First-principles data

Crystal & Space group & System & Method & Remark & Result & observed \\
\hline
scheelite-type lutetium vanadate & - & (110) plane strained biaxially by +2.4% & DFT-PBEsol & - & strain energy E$_s$ 9.129 meV atom⁻¹; average in-plane stress (tensile positive) 5.421 GPa & - \\
lanthanum rhodium selenide (La$_2$RhSe) & P4/mmm & - & DFT (LDA) & - & average DOS within approximately ±0.2 eV of the Fermi level 0.821 states/eV per atom; ⟨v$_F$⟩ 3.871 10⁵ m/s & - \\
As2 Ga4 P1 Sb1 & I$\bar{4}$2m & - & DFT-PBEsol & - & softest optical mode frequency at q = 0 (negative if unstable) 69.14 1/cm; average κ$_L$ at 300 K 21.22 W/m·K; κ$_L$ perpendicular to c at 300 K 21.57 W/m·K; κ$_L$,c(300 K) 20.51 W/m·K; average lattice thermal conductivity of the isotopically pure crystal at 300 K 21.66 W/m·K & - \\
tantalum zirconium tungsten silicide (TaZrWSi$_6$) & Fmm2 & - & DFT (r2SCAN) & - & theoretical density 7.809 g/cm^3; average nearest-neighbour interatomic distance 2.627 Å; length of lattice vector a 4.655 Å; b lattice parameter 8.195 Å; c-axis lattice parameter 13.93 Å; mean distance between the zirconium site and the 10 closest atoms 2.727 Å & - \\
4H-Ge & P63/mmc & -2.4% uniaxial strain along [11-20] & SG4 & without LO-TO splitting & highest phonon wavenumber at q = 0 (without LO–TO splitting) 292 1/cm & unstrained Ge (diamond, Fd-3m): highest zone-centre phonon 300.6 cm⁻¹ (Raman) \\
lithium titanium telluride (LiTiTe$_2$) & P$\bar{3}$m1 & - & hybrid DFT (HSE06) & - & magnetization M 0.25 μB/atom & - \\
Bi2 S3 Sb1 Sc6 & C2/m & -0.8% [010] uniaxial strain & r2SCAN+D3(BJ)-ATM+SOC & - & average volume per atom 21.3 Å3/atom & - \\
sodium gallium selenide (NaGaSe$_2$) & I$\bar{4}$2d & - & TASK & - & average electron effective mass 0.44 m₀ & - \\
indium aluminum chloride (InAlCl$_6$) & C2 & +1% biaxial strain in (001), no Poisson relaxation & PET-MAD-S 1.6+D3(BJ) (machine-learned potential) & - & strain energy E$_s$ 1.211 meV atom⁻¹; average in-plane stress (tensile positive) 0.786 GPa & - \\
hafnium lead carbide (Hf$_3$PbC) & Cmcm & - & MACE-MPA-0 (machine-learned potential) & - & softest optical mode frequency at q = 0 (negative if unstable) 62.52 1/cm & - \\
L12 TiZn$_3$ & Pm$\bar{3}$m & - & DFT (r2SCAN) & - & average volume per atom 14.6 Å3/atom & volume 15.20 Å³/atom (diffraction) \\
Cd2 Pb1 Se1 Te2 & Cm & - & DFT (r2SCAN) & - & average volume per atom 36.4 Å3/atom & - \\